Simulation summary

Q: What does r²SCAN+U give for 9R-cesium nickel fluoride?
A: The largest sphere-integrated spin magnetic moment is 1.75 μ_B.
When CsNiF3 (P63/mmc) is measured, the ordered moment is 2.26 μB (for Ni, neutron diffraction).

Task: estimate the r2SCAN result for ZnRh<sub>12</sub>Fe<sub>3</sub> (P4/mmm, #123).
Answer: largest sphere-integrated spin magnetic moment 3.36 μ_B